Simulation summary

r2SCAN run on ordered Zr0.5Ti0.5B (Amm2, No. 38) (remark: the magnetic order is undecided) finished: max. atomic moment = 0.09 Bohr magnetons, saturation magnetisation μ_0M_s = 0.05 T, magnitude of the spin polarisation P at the Fermi energy = 18 %, energy advantage of parallel spin alignment over the best alternative arrangement = 1 meV per magnetic atom
r2SCAN run on Hf3Zn11 (Immm, No. 71) finished: enthalpy of formation = -0.21 eV/atom
r2SCAN run on Li2CdSiO4 (Pmn2_1, No. 31), (010) facet finished: E_surf = 0.56 J m-2
HSE06 run on PbSb2O6-type SrSb2O6 (P-31m, No. 162) finished: calculated minimum direct energy gap = 5.02 eV, calculated energy gap including spin-orbit interaction = 4.80 eV [measured: band gap 5.0 eV (powder, optical)]
RPBE run on CaLa2C (P-3m1, No. 164), (0001) facet finished: DFT-RPBE adsorption energy E_ads of H = -0.68 eV, ΔE_ads(NH) at the RPBE level = -1.19 eV, E_ads(H) − E_ads(NH) (RPBE) = 0.51 eV
r2SCAN run on Gd2Sn (P6_3/mmc, No. 194), (10-10) facet finished: vacuum work function = 3.20 eV
r2SCAN run on Rh3Zn2Sb (P-3m1, No. 164) finished: ρ = 10.71 g/cm^3, decomposition energy ΔEd (compound minus competing phases) = 32 meV per atom, atomization energy per atom = 4.11 eV/atom, electronic density of states at the Fermi level N(EF) = 0.45 per eV per atom
r2SCAN run on NaSrHfSbO6 (F-43m, No. 216), (311) facet finished: E_surf = 1.62 J m-2
r2SCAN run on FeCo2Al4 (I4/mmm, No. 139) finished: volume per atom = 13.0 Å3/atom
r2SCAN+rVV10 run on wurtsalt ZnZrN2 finished: ρ = 6.29 g/cm^3, decomposition energy ΔEd (compound minus competing phases) = -53 meV per atom, atomization energy per atom = 5.49 eV/atom
r2SCAN run on Pd8Sn2As (P4/mmm, No. 123), (001) facet finished: vacuum work function = 5.30 eV
HSE06 run on Zn2Al3CrO8 (R-3m, No. 166) finished: calculated minimum direct energy gap = 5.34 eV, ρ = 4.82 g/cm^3, decomposition energy ΔEd (compound minus competing phases) = 2 meV per atom
r2SCAN run on Zr30RuSn18Si5 (R-3m, No. 166) finished: shear elastic modulus = 76 GPa, Young's modulus E = 188 GPa
r2SCAN run on LiBSe2 (I-42d, No. 122), (110) facet finished: E_surf = 0.27 J m-2
PBEsol run on Ca2Co3O8 (C2/m, No. 12) finished: bulk modulus B = 149 GPa
r2SCAN run on MnNb2O6 (Pbcn), (211) surface finished: E_surf = 1.01 J m-2
r2SCAN+rVV10 run on CoSb3C8N8H20F24 (P1, No. 1) (remark: the magnetic order is undecided) finished: net magnetic moment μ = 0.03 μB per atom
r2SCAN run on Hf5Si3N (P6_3/mcm, No. 193), interstitial fluorine atom (F_i) (remark: with one N atom pushed out of its site, with the framework broken) finished: binding energy of a single interstitial F atom = 1.87 eV
r2SCAN+rVV10 run on NaNb6Te6Se2 (P-3, No. 147) finished: bulk modulus B = 77 GPa
r2SCAN run on LaSeS (P2_1/c, No. 14) finished: ion-clamped dielectric constant (r²SCAN) = 10.99
BEEF-vdW run on Zr7Co3 (P6_3mc, No. 186) finished: enthalpy of formation = -0.23 eV/atom
the study of doping limits (r2SCAN, against HSE06's band edges) run on Ga2AlN3 (Imm2, No. 44) finished: n-type Fermi-level pinning position below the conduction band edge = -0.99 eV, lowest Fermi level attainable by p-type doping, referenced to the VBM = 0.20 eV
r2SCAN run on LaRu2Ge2 (I4/mmm, No. 139) finished: volume per atom = 18.8 Å3/atom
r2SCAN run on BaNi2Al3 (Cmcm, No. 63) finished: volume per atom = 18.0 Å3/atom